| Compound | Symmetry | Case | Theory | Remark | Result | measured |
|---|---|---|---|---|---|---|
| InAlO3 | P63/mmc | - | r2SCAN | - | mean electron mass 0.29 m_e | - |
| ZrSn2S6 | - | freestanding sheet | vdW-DF-cx | - | electron affinity 5.8 eV | - |
| LaAlO3 | I4/mcm, No. 140 | - | LDA | - | energy of formation -3.7 eV/atom | LaAlO3 (perovskite, R-3c): formation enthalpy = -1801.6 kJ/mol (298 K) |
| InAlS3 | R32, No. 155 | - | PBE+D3 | - | energy of formation -0.9 eV/atom | - |
| Mo3WS8 | - | freestanding sheet, biaxial in-plane strain ε = +0.8% | Stillinger-Weber (force field) | - | energy relative to the unstrained cell 1.544 meV/atom; mean in-plane stress, positive in tension 1.073 N/m | - |
| BiScAl2O6 | I-42m, No. 121 | - | LDA | - | computed smallest direct gap 2.340 eV | - |
| NiSnAs2 | R3m, No. 160 | ε_[11-20] = +2%, uniaxial | PBEsol | - | density of states within about 0.2 eV of the Fermi level 0.638 states/eV per atom; mean Fermi velocity 5.110 10⁵ m/s | - |
| Y2CdP2Br2 | R3m | - | TPSS | - | mean electron mass 0.23 m_e | - |
| SnSiO4 | R-3m, No. 166 | - | SevenNet-0+D3(BJ) (machine-learned potential) | - | energy of formation -1.8 eV/atom | - |
| spinel CoGa2O4 | - | - | revPBE | - | computed smallest direct gap 0.967 eV | - |
| Mg2GeTiO6 | P4/mmm | - | MACE-MPA-0 (machine-learned potential) | - | lowest optical phonon at the zone centre (negative if imaginary) -226.6 cm⁻¹ | - |
| BiSb3SeTe5 | Cm | - | SevenNet-0+D3(BJ) (machine-learned potential) | without LO-TO splitting | top optical phonon 168 cm-1 | - |
| HgAsSe2 | R-3m, No. 166 | - | PBEsol | - | energy of formation -0.1 eV/atom | - |
| ZrTi3Si3Ge | Pm, No. 6 | - | r2SCAN | - | lattice constant a 5.123 Å; lattice constant b 3.656 Å; lattice constant c 7.223 Å; density 5.136 g/cm³; mean distance to the nearest neighbour 2.522 Å; β of the conventional cell 110.6 ° | - |
| hcp Au | - | - | EAM (force field) | - | elastic constant C44 21.67 GPa; Poisson's ratio (Hill average) 0.419; longitudinal speed of sound in a polycrystal 3.258 km/s; transverse speed of sound in a polycrystal 1.217 km/s; elastic Debye temperature 159.8 K | Au (Fm-3m): Debye temperature = 170 K (approximate); Au (fcc, Fm-3m): Poisson's ratio = 0.42; Au (phase not stated): longitudinal speed of sound = 3.24 km/s (bulk (plate) velocity), transverse speed of sound = 1.2 km/s (hard drawn, isotropic) |
| BiSbTe3 | Cc, No. 9 | - | PBE | doubtful: the gap is so narrow that the bands may be inverted | mean electron mass 0.32 m_e | - |
| B2 AlCo | Pm-3m | - | r2SCAN | - | volume 11 Å³/atom | - |
| In3Ga2AlN6 | Cm, No. 8 | - | SevenNet-0 (machine-learned potential) | - | volume 14 Å³/atom | - |
| wurtzite HgSe | P63mc | - | SevenNet-0 (machine-learned potential) | - | volume 31 Å³/atom | HgSe (F-43m): volume = 28.07 Å³/atom (diffraction) |
| CuSe | Fm-3m, No. 225 | - | PBE | doubtful: it includes the strain energy of another functional's geometry | energy relative to the P63/mmc structure 70.01 meV/atom | - |
| Fe2S3O9 | P63/m | - | PBE+U | - | volume 14 Å³/atom | - |
| CuAu-ordered GaAlN2 | P-4m2, No. 115 | (110)-plane biaxial strain: +3% | GW (G0W0@PBE) | - | computed band gap 3.6 eV | - |
| MoSeTe | P-3m1, No. 164 | (0001)-plane biaxial strain: -3.6% | GW (G0W0@LDA) | doubtful | computed band gap 0.8 eV | - |
| TaO2H | P4/mmm | - | SevenNet-l3i5 (machine-learned potential) | - | volume 15 Å³/atom | - |